Simulation summary

PBEsol+U predicts that anatase TiO2 in I41/amd (remark: without LO-TO splitting) has a highest Γ-point phonon frequency of 642 cm-1. Measurements on it find a highest zone-centre phonon of 639 cm⁻¹ (anatase, powder, Raman). r2SCAN-L predicts that trigonal ordered Mg2Si0.5Ge0.5O4 in P3m1, no. 156 has a formation energy per atom of -2.66 eV/atom. r2SCAN gives trigonal CrTiSi3C5 in P3m1, no. 156 (-0.5% biaxial strain in the (0001) plane) an atomic volume of 11.0 Å^3/atom. r2SCAN+rVV10 gives tetragonal Pd2CuIn in I4/mmm, no. 139 a formation energy per atom of -0.46 eV/atom. PET-OMAD-S (machine-learned potential) gives MgGa2GeN4 in I-42m a c44 of 130.7 GPa, a ν (Hill average) of 0.278, a polycrystalline P-wave velocity of 7.326 km/s, a polycrystalline transverse sound velocity of 4.061 km/s and a θD from the mean sound velocity of 595.5 K. r2SCAN+D3(BJ) predicts that Zr2SnPtSe4Te4 in Cm has an atomic volume of 27.8 Å^3/atom. r2SCAN predicts that tetragonal Ti4NiZn in P4/mmm, no. 123 has a formation energy per atom of -0.25 eV/atom. HSE06 gives LuAl2Si2 in P-3m1 a lowest zone-center optical phonon frequency (negative if imaginary) of 153.4 cm-1. r2SCAN predicts that cubic Li3Tl in Fm-3m, no. 225 (+1% biaxial strain in the (111) plane, other dimensions held) has a lowest zone-center optical phonon frequency (negative if imaginary) of 175.2 cm-1. PBEsol gives Zn5SSe3Te in Imm2 (remark: doubtful) a static relative permittivity of 10.5. r2SCAN+SOC predicts that monoclinic ordered Sr2.5Ca0.5Ag2Li in C2/m, no. 12 has an electronic DOS in a window of about ±0.4 eV centered on the Fermi energy of 0.747 states/eV per atom. HSE06+BSE predicts that tetragonal ZrGeO4 in I41/amd, no. 141 has an index of refraction n at a wavelength of 589 nm accounting for electron-hole attraction of 2.103. PBEsol+SOC predicts that tetragonal TiTaMoRu in P4mm, no. 99 has an electronic DOS in a window of about ±0.2 eV centered on the Fermi energy of 0.725 states/eV per atom and a mean Fermi speed of 4.025 10⁵ m/s. r2SCAN gives ZrGaAl2 in I4/mmm (at 15 GPa) an electronic DOS in a window of about ±0.2 eV centered on the Fermi energy of 0.273 states/eV per atom and a mean Fermi speed of 7.328 10⁵ m/s. HSE06 gives tetragonal Mg2AgGaTe4 in I-42m, no. 121 (+4.5% uniaxial strain along [001], other dimensions held) a calculated Eg^dir of 1.977 eV, an energy relative to the unstrained structure of 10.35 meV/atom and a tension-positive uniaxial stress of 2.244 GPa. HSE06 gives Mg2Pd3Sb in P-3m1 (-1.2% biaxial strain in the (0001) plane) an atomic volume of 16.3 Å^3/atom. PBEsol gives rhombohedral Al3PO7 in R3m, no. 160 a c33 of 324.7 GPa, a c44 of 88.81 GPa, a ν (Hill average) of 0.287, a polycrystalline P-wave velocity of 9.439 km/s, a polycrystalline transverse sound velocity of 5.156 km/s and a θD from the mean sound velocity of 789.4 K. r2SCAN+rVV10 gives hexagonal RhAl3 in P63/mmc, no. 194 (on the lattice of CoAl3) an electronic DOS in a window of about ±0.2 eV centered on the Fermi energy of 0.160 states/eV per atom. r2SCAN predicts that SrAg5In in I-4m2 has an electronic DOS in a window of about ±0.2 eV centered on the Fermi energy of 0.355 states/eV per atom. r2SCAN gives hexagonal ordered Ca2NCl0.5I0.5 in P-6m2, no. 187 an atomic volume of 20.9 Å^3/atom. HSE06 gives rhombohedral Li2TlAsBr6 in R-3, no. 148 (on the lattice of Li2TlSbBr6) (remark: without LO-TO splitting) a highest Γ-point phonon frequency of 259 cm-1. DD-r2SCANH gives CaTe in P63/mmc (+1% uniaxial strain along [1-100]) a calculated Eg^dir of 3.267 eV. LDA gives open-framework Si (Si24) in Cmcm (remark: without LO-TO splitting) a highest Γ-point phonon frequency of 534 cm-1. When Si (diamond cubic, Fd-3m) is measured, the highest zone-centre phonon is 520 cm⁻¹ (single crystal, micro-Raman). HSE06 predicts that tetragonal zircon BiVO4 in I41/amd, no. 141 has a calculated band gap of 3.72 eV.